First-principles data

| crystal | space group | system | method | remark | result | experimental value |
|---|---|---|---|---|---|---|
| B33 NiTi | Cmcm | - | MACE-MPA-0 (machine-learned potential) | - | cell volume per atom 14 Å³ per atom | NiTi (P21/m): volume = 13.69 Å³/atom (diffraction) |
| YAuO2 | P63/mmc | neutral Au vacancy, under -1.5% of biaxial strain in the (0001) plane, 32-atom cell | PBE | - | computed widest DOS gap near the Fermi level EF 2.924 eV; computed energy gap between occupied and unoccupied states 0.000 eV | - |
| SnO | Pmn21 | sheet, 2 layers | LDA | - | valence band maximum below the vacuum level 5.4 eV | SnO (P4/nmm): ionisation energy = 4.65 eV (film, p-type, measured in air, photoelectron spectroscopy in air) |
| InGaSc6N8 | Fmm2 | - | PBE | doubtful | conduction-band effective mass 0.71 m_e | - |
| WMo | Imma | (010) surface, 6.7 Å film | PBEsol | doubtful | mean density of states in a window of roughly ±0.2 eV centred on EF 0.911 states/eV per atom | - |
| CaAl2Si2(11-20) surface | No. 164 | slab thickness = 8.3 Å | PBE | doubtful: it includes the strain energy of another functional's geometry | specific surface energy 0.9 J/m^2 | - |
| Ag2S (silver sulphide) | No. 63 | substitutional Sb impurity at the S site (SbS), 1 out of 8 | PBE | - | a-axis length 4.496 angstrom; cell length b 7.685 angstrom; length of lattice vector c 8.094 angstrom; mean dopant-site bond length (CN = 5) 2.720 angstrom; volume change per atom 2.947 % | - |
| MnP2SnS6 | - | two-dimensional (2D) nanosheet | HSE06 | - | highest spin magnetic moment among all atomic sites 4.391 μ_B | - |